According to DFT (LDA), ordered MoS0.5Se1.5 in P-3m1, No. 164 (-1.5% (0001) biaxial strain) has a calculated Eg (direct) of 1.672 eV.

According to DFT-PBE, Hf3V2N5 in R-3m, No. 166 (uniaxial strain ε = +3% along [0001]) (remark: doubtful) has a net spin moment of 0.00 μ_B/atom.

At the rev-vdW-DF2 level, ordered HfSe1.5Te0.5 in P-3m1, No. 164 (P3m1-ordered, unlike-pair fraction 12%) (remark: doubtful: it includes the strain energy of another functional's geometry) shows a ΔEf of -1.28 eV/atom.

At the vdW-DF-C09 level, a nanosheet of WSSe (uniaxial Δa/a0 = +1%, with a the shortest lattice vector) shows an electron band mass of 0.36 m_0.

At the DFT (LDA) level, Ti2NiAl5 in P2, No. 3 shows a cell volume per atom of 14.6 Å³ per atom.

According to PET-OMAD-S (machine-learned potential), ordered Sn0.2Si0.8C in R3m, No. 160 has a ΔEf of 0.04 eV/atom.

At the DFT-PBEsol level, LiCaSb in P4/nmm, No. 129 (+2% (001) biaxial strain) shows a strain energy of 3.992 meV per atom and a direction-averaged in-plane stress σip (positive for tension) of 1.338 GPa.

According to PET-MAD-S 1.6 (machine-learned potential), TaNbO5 in Pmn2_1, No. 31 (uniaxial strain ε = -1.5% along [001]) has a cell volume per atom of 13.8 Å³ per atom.

According to rigid-ion Morse (force field), TiO2-II in Pbcn, No. 60 (uniaxial ε_[001] = -1.5%, ε⊥ = 0) has a strain energy of 3.180 meV per atom and an axial stress under uniaxial loading (tensile positive) of -6.624 GPa.

According to GW (G0W0@LDA), Na2LiClBr2 in P3m1, No. 156 has a calculated electronic band gap of 6.59 eV.

According to MACE-MPA-0 (machine-learned potential), K2NiF4-type Ba2SnO4 has a cell volume per atom of 17.0 Å³ per atom. Experimentally, it has a volume of 16.17 Å³/atom (diffraction).

According to DFT-PBE, InGaAlP3 in Cm, No. 8 (uniaxial ε_[010] = -4.5%, ε⊥ = 0) has a min. optical phonon freq. at Γ (imag. as negative) of 77.21 cm^-1, a ⟨ε∞⟩ of 9.714 and an isotropically averaged refractive index n(λ → ∞) of 3.117.

According to DFT (LDA), rock-salt SnSb (uniaxial strain ε = -0.5% along [001]) has a cell volume per atom of 27.4 Å³ per atom. In the lab, unstrained SnSb (Fm-3m) shows a volume of 28.79 Å³/atom (diffraction).

At the DFT-r2SCAN level, TaAs in I41md (-2.25% biaxial strain in the (001) plane) (remark: doubtful) shows a strain energy of 19.78 meV per atom.

At the DFT (LDA) level, LiOH in P4/nmm, No. 129 shows a min. optical phonon freq. at Γ (imag. as negative) of 258.6 cm^-1, a ⟨ε∞⟩ of 2.470, an isotropically averaged refractive index n(λ → ∞) of 1.572 and a birefringence Δn (ne − no) of -0.036. Experimentally, LiOH (P4/nmm) has a refractive index of 1.464.

According to DFT-r2SCAN, SrC2-I (uniaxial strain ε = -1.5% along [110]) has a strain energy of 1.365 meV per atom and an axial stress under uniaxial loading (tensile positive) of -1.572 GPa.

According to DFT-PBEsol, tetragonal ZrO2 (+2.4% (001) biaxial strain) has a cell parameter a of 3.673 Å, a unit cell dimension c of 5.130 Å, a ρ of 5.913 g/cc, a ⟨dNN⟩ of 2.099 Å, a shortest bond length from Zr to its first coordination sphere of 2.099 Å and a longest Zr bond length in the first coordination shell of 2.099 Å. Experiment gives unstrained ZrO2 (tetragonal, P42/nmc) a = 5.11 Å (face-centred fluorite-type cell) and a density of 6.1 g/cm³ (high-temperature form).

According to DFT-r2SCAN, Ge2Sb2S5 in Cm, No. 8 has a cell volume per atom of 24.0 Å³ per atom.

According to DFT-PBEsol, Cs2SeBr6 in Fm-3m (+2.4% uniaxial strain along [111]) has a total (electronic + ionic) dielectric constant of 8.2.

At the DFT (LDA) level, ZrSSe in P6_3mc, No. 186 (keeping the MoSSe lattice) shows a density of states within about 0.2 eV of the Fermi energy of 0.762 states/eV per atom.

According to DFT-PBE, CoCu in P4/mmm, No. 123 has a net spin moment of 0.83 μ_B/atom.

According to DFT-PBE, wurtzite BeTe (uniaxial strain ε = -0.75% along [11-20]) has a calculated Eg (direct) of 2.788 eV. As measured, unstrained BeTe (zinc blende, F-43m) has a smallest direct gap of 4.1 eV (300 K, optical reflection).

At the MACE-MPA-0 (machine-learned potential) level, VOF in Pnma shows a cell volume per atom of 10.3 Å³ per atom.

According to DFT-PBE, ordered Hg0.5Zn0.5Te in R3m, No. 160 (+3.6% (11-20) biaxial strain) has a cell parameter a of 4.632 Å, a unit cell dimension c of 23.08 Å, a ρ of 6.249 g/cc, a ⟨dNN⟩ of 2.773 Å, a shortest bond length from Hg to its first coordination sphere of 2.875 Å and a longest Hg bond length in the first coordination shell of 2.920 Å.